RbLiBa2SCl4 (I4/mcm); r2SCAN; E_f: -2.42 eV/atom
LaRhSn (Pnma); r2SCAN; E_f: -0.93 eV/atom
cubic CsCdCl3 (Pm-3m); r²SCAN+rVV10; E_f: -1.86 eV/atom [experimental value: CsCdCl3 (6-layer polytype, P63/mmc): formation enthalpy -873 kJ/mol (powder, 298.1 K, solution calorimetry)]
Y2ThS4 (Cmmm); r2SCAN; E_f: -2.22 eV/atom
KPO3 (R3m); r2SCAN; E_f: -2.39 eV/atom [experimental value: KPO3 (monoclinic, P21/c): formation enthalpy -1246 kJ/mol]
Na2CrO4-type LiCoPO4; r²SCAN+U; E_f: -2.28 eV/atom
UIrSn (P-62m); r2SCAN; E_f: -0.67 eV/atom
RDA (RbH2AsO4) (I-42d); r2SCAN; E_f: -1.46 eV/atom
Li4CrBr6F (F-43m); r²SCAN+U; E_f: -1.67 eV/atom
Ti4NbS5 (P-6m2); r2SCAN; E_f: -1.54 eV/atom
Sn3ICl5 (Amm2); optB86b-vdW; E_f: -1.08 eV/atom
alpha-quartz GeO2; PBE; E_f: -1.58 eV/atom [experimental value: formation enthalpy -555 kJ/mol (β, trigonal)]
SrSn2ICl5 (Ama2); r²SCAN+rVV10; E_f: -1.67 eV/atom
TiFeCo2 (P4/mmm); r2SCAN; E_f: -0.30 eV/atom
Lu2ScAu2 (P-3m1); r2SCAN; E_f: -0.66 eV/atom
Rb2Mn5O9 (P-3m1); r²SCAN+U; E_f: -1.93 eV/atom
SrNiZnP2 (P4/nmm), no spin; r2SCAN; E_f: -0.81 eV/atom
NaMo3S3 (P63/m); r2SCAN; E_f: -0.85 eV/atom
ordered InAs0.25P0.75 (Amm2); r²SCAN+rVV10; E_f: -0.35 eV/atom
Ag6V2O7 (R-3); r²SCAN+rVV10; E_f: -1.23 eV/atom
rocksalt YSb (Fm-3m); HSE06; E_f: -1.38 eV/atom [experimental value: formation enthalpy -50 kcal/mol (NaCl type)]
CsDyS2 (P63/mmc); r²SCAN+rVV10; E_f: -2.18 eV/atom
Ca5NiZn4 (P-1); r2SCAN; E_f: -0.21 eV/atom
TiRhGe (F-43m); r2SCAN; E_f: -0.70 eV/atom
PbFCl-type CaHCl; r²SCAN+rVV10; E_f: -1.81 eV/atom [experimental value: formation enthalpy -504.2 kJ/mol (at 298 K)]
UNi2P2 (I4/mmm); PBE; E_f: -0.80 eV/atom
Li4V3O8 (P4_332); r²SCAN+U; E_f: -2.44 eV/atom
BaRu2Ge2 (I4/mmm); r2SCAN; E_f: -0.51 eV/atom
AcSI (P21/c); r2SCAN; E_f: -2.27 eV/atom
α-B2O3 (P3121); r²SCAN0; E_f: -2.60 eV/atom [experimental value: formation enthalpy -2.62 eV/atom (α, hexagonal, 298 K)]
TlYTe2 (P63/mmc); r²SCAN+rVV10; E_f: -1.24 eV/atom
Li2BeO2 (P2_1/c); r2SCAN; E_f: -2.38 eV/atom